Calculated properties

Formula & Space group & Case & Functional & Remark & Result & experimental value \\
\hline
NiCu$_4$ & C2/m & -1% biaxial strain in the (100) plane & LDA & - & density of electronic states g(E) within roughly 0.2 eV on either side of the Fermi level 0.425 states/eV per atom; elastic strain energy 2.187 meV atom⁻¹; mean in-plane normal stress in the tension-positive convention -3.154 GPa & - \\
W$_6$AlSi & Pm$\bar{3}$ & - & PBE & - & density of electronic states g(E) within roughly 0.2 eV on either side of the Fermi level 0.456 states/eV per atom & - \\
PdCoGaAl & P4mm & - & PBEsol & - & density of electronic states g(E) within roughly 0.2 eV on either side of the Fermi level 0.460 states/eV per atom; average band velocity magnitude at E$_F$ 5.220 10⁵ m/s; spin polarization near E$_F$ 11.66 %; largest on-site spin moment 0.483 μB & - \\
NbCr$_2$CN$_2$ & P3m1 & - & r2SCAN & - & density of electronic states g(E) within roughly 0.2 eV on either side of the Fermi level 0.337 states/eV per atom & - \\
TaS$_2$ & - & nanosheet & LDA & - & density of electronic states g(E) within roughly 0.2 eV on either side of the Fermi level 0.503 states/eV per atom & - \\
Li$_3$Ag$_3$PAs & P3m1 & at 5 GPa & RPBE & - & density of electronic states g(E) within roughly 0.2 eV on either side of the Fermi level 0.042 states/eV per atom & - \\
SnV4Ge5 & I-4 & - & PBEsol & - & density of electronic states g(E) within roughly 0.2 eV on either side of the Fermi level 0.911 states/eV per atom & - \\
CsCl-type AuLi & - & - & MS2 & - & density of electronic states g(E) within roughly 0.2 eV on either side of the Fermi level 0.248 states/eV per atom; average band velocity magnitude at E$_F$ 11.25 10⁵ m/s & - \\
Sn$_5$C$_3$Ge$_2$ & Imm2 & - & PBE & doubtful & density of electronic states g(E) within roughly 0.2 eV on either side of the Fermi level 0.083 states/eV per atom & - \\
HfTaC$_2$ & R$\bar{3}$m & - & LDA (VWN) & - & density of electronic states g(E) within roughly 0.2 eV on either side of the Fermi level 0.280 states/eV per atom; average band velocity magnitude at E$_F$ 7.396 10⁵ m/s & - \\
AlNiCu & P3m1 & - & PBE & - & density of electronic states g(E) within roughly 0.2 eV on either side of the Fermi level 0.534 states/eV per atom & - \\
RhNi$_2$Fe$_3$ & P3m1 & - & PBE & - & density of electronic states g(E) within roughly 0.2 eV on either side of the Fermi level 0.802 states/eV per atom; spin polarization near E$_F$ -59.94 %; largest on-site spin moment 2.825 μB & - \\
fcc Ir & Fm$\bar{3}$m & - & PBEsol & - & density of electronic states g(E) within roughly 0.2 eV on either side of the Fermi level 0.917 states/eV per atom; average band velocity magnitude at E$_F$ 7.899 10⁵ m/s; polycrystalline shear modulus in the Voigt-Reuss-Hill approximation 243.9 GPa; isotropic Young's modulus in the Voigt–Reuss–Hill (VRH) scheme 604.2 GPa; stiffness matrix element C11 643.3 GPa; stiffness matrix element C12 256.1 GPa & shear modulus 209.9 GPa, Young's modulus 517 GPa (polycrystal, annealed), C11 600 GPa (fcc, 298 K, adiabatic), C12 242 GPa (single crystal, 300 K) \\
PdNi$_3$Ge$_2$Si$_2$ & Pm & -1.5% biaxial strain in the (001) plane & LDA & - & density of electronic states g(E) within roughly 0.2 eV on either side of the Fermi level 0.295 states/eV per atom & - \\
AuNi$_2$Sn & Ama2 & on the lattice of AuCu2Sn & PBEsol & - & density of electronic states g(E) within roughly 0.2 eV on either side of the Fermi level 0.755 states/eV per atom & - \\
SbFe$_3$O$_6$ & R3 & - & LDA & - & density of electronic states g(E) within roughly 0.2 eV on either side of the Fermi level 0.716 states/eV per atom; spin polarization near E$_F$ -21.78 %; largest on-site spin moment 3.288 μB & - \\